First-principles data

Compound	Space group	System	Functional	Remark	Result	lab value
alpha-cobalt metal	P6$_{3}$/mmc	uniaxial strain ε = +1% along [1$\bar{1}$00]	PBEsol	-	average volume per atom 10 Å^3/atom	unstrained Co (P63/mmc): volume = 11.07 Å³/atom (diffraction)
Mg$_{3}$Hf$_{2}$TiIr$_{3}$Ga$_{3}$	Imm2	+2.4% isotropic strain within the (001) plane	r²SCAN	-	lattice parameter along the a axis 4.571 angstrom; cell parameter along the b axis 13.70 angstrom; length of lattice vector c 6.124 angstrom; D$_{calc}$ 10.94 g/cm^3; ⟨d$_{NN}$⟩ 2.701 angstrom; distance from magnesium to the closest atom in its first coordination shell 2.649 angstrom	-
Cu$_{2}$InAlS$_{4}$	I$\bar{4}$2m	uniaxial strain ε = -1.5% along [001]	PBEsol	without LO-TO splitting	top zone-centre optical mode 448 cm^-1	-
Hg$_{4}$SSe$_{2}$Te	P$\bar{4}$m2	in the unit cell of Cd$_{4}$SSe$_{2}$Te	r²SCAN	without LO-TO splitting	top zone-centre optical mode 226 cm^-1	-
W$_{2}$Mo$_{2}$S$_{7}$Se	P3m1	-1.5% isotropic strain within the (0001) plane	PET-OMAD-S+D3(BJ) (machine-learned potential)	-	average volume per atom 16 Å^3/atom	-
Zr$_{2}$TaSi$_{2}$	P4/mbm	-	HSE06	doubtful: it includes the strain energy of another functional's geometry	formation enthalpy -0.9 eV atom⁻¹	-
Sr2H2BrI	P4mm	-	PBEsol	-	static dielectric constant κ 9	-
Y$_{2}$In$_{2}$Se$_{5}$S	Cm	-	PET-OMAD-S+D3(BJ) (machine-learned potential)	-	lowest zone-centre optic mode frequency (negative when imaginary) 29.66 cm^-1	-
Ag4Au2TaNbSe8	P-4m2	-	r²SCAN	-	formation enthalpy -0.5 eV atom⁻¹	-
sphalerite zinc monoselenide	-	-2% isotropic strain within the (110) plane	Stillinger-Weber (force field)	-	E$_{strain}$ 6.199 meV/atom; ⟨σ$_{∥}$⟩ (tension positive) -2.251 GPa	-
Ruddlesden-Popper dibarium stannate	-	uniaxial strain ε = -1% along [001]	PBEsol	-	E$_{strain}$ 0.892 meV/atom; σ (uniaxial, tension positive) -1.688 GPa	-
Fr$_{2}$ZnF$_{5}$	P4/mmm	uniaxial strain ε = -2% along [110]	r²SCAN	doubtful: the average over energy may be far from the value at the Fermi level itself, and can even change the other way	density of states within about 0.2 eV of the Fermi energy 0.877 states/eV per atom	-
AsSbSeTe$_{2}$	C2/m	-	rVV10	doubtful: the gap is so narrow that the bands may be crossed or inverted	calculated smallest valence-to-conduction band gap at the same k-point 0.032 eV	-
ScIn4N5	I-4m2	-	PBEsol	-	B$_{0}$ 137 GPa	-
Ag$_{2}$ZnGeTe$_{4}$	I$\bar{4}$2m	-	PBEsol	-	average volume per atom 30 Å^3/atom	-
CdIn$_{2}$SiN$_{4}$	I$\bar{4}$2m	15 GPa	LDA	without LO-TO splitting	top zone-centre optical mode 880 cm^-1	-
GdCuOSe	P4/nmm	uniaxial strain ε = +2.25% along [100]	HLE17	-	highest spin magnetic moment among all atomic sites 6.601 μB	-
In$_{2}$Ga$_{3}$P$_{2}$As$_{3}$	Imm2	-2% isotropic strain within the (001) plane	PET-MAD-S 1.6 (machine-learned potential)	without LO-TO splitting	top zone-centre optical mode 357 cm^-1	-
Mg$_{4}$S$_{5}$O$_{3}$	R3	-	MACE-MPA-0+D3(BJ) (machine-learned potential)	-	Voigt–Reuss–Hill shear modulus 31.84 GPa; Hill-averaged Young's modulus 83.96 GPa; maximum phonon frequency at Γ (simulation cell) 550.2 cm^-1; energy relative to the composition-weighted average of MgO$_{2}$ and MgS$_{2}$ in their Pa$\bar{3}$ forms -17.66 meV/atom; Hill-averaged Poisson ratio 0.319; longitudinal acoustic velocity (polycrystalline average) 6.477 km s⁻¹	-
Mg2NiAu	Fm-3m	-	LDA	-	average volume per atom 15 Å^3/atom	-
Be2Sn2PAs3	C2	+3% biaxial strain in the (001) plane, other dimensions held	rMS-RPBEl	-	E$_{strain}$ 18.05 meV/atom; ⟨σ$_{∥}$⟩ (tension positive) 4.221 GPa	-
CsBaBr$_{3}$	R$\bar{3}$c	-	PBEsol	-	maximum phonon frequency at Γ (simulation cell) 142.6 cm^-1	-
HfZrGe$_{2}$O$_{8}$	Cm	10 GPa	PBEsol	-	average volume per atom 12 Å^3/atom	-
Fe$_{5}$Ga	Cmmm	-1.6% isotropic strain within the (001) plane	r²SCAN	-	lowest zone-centre optic mode frequency (negative when imaginary) 121.7 cm^-1	-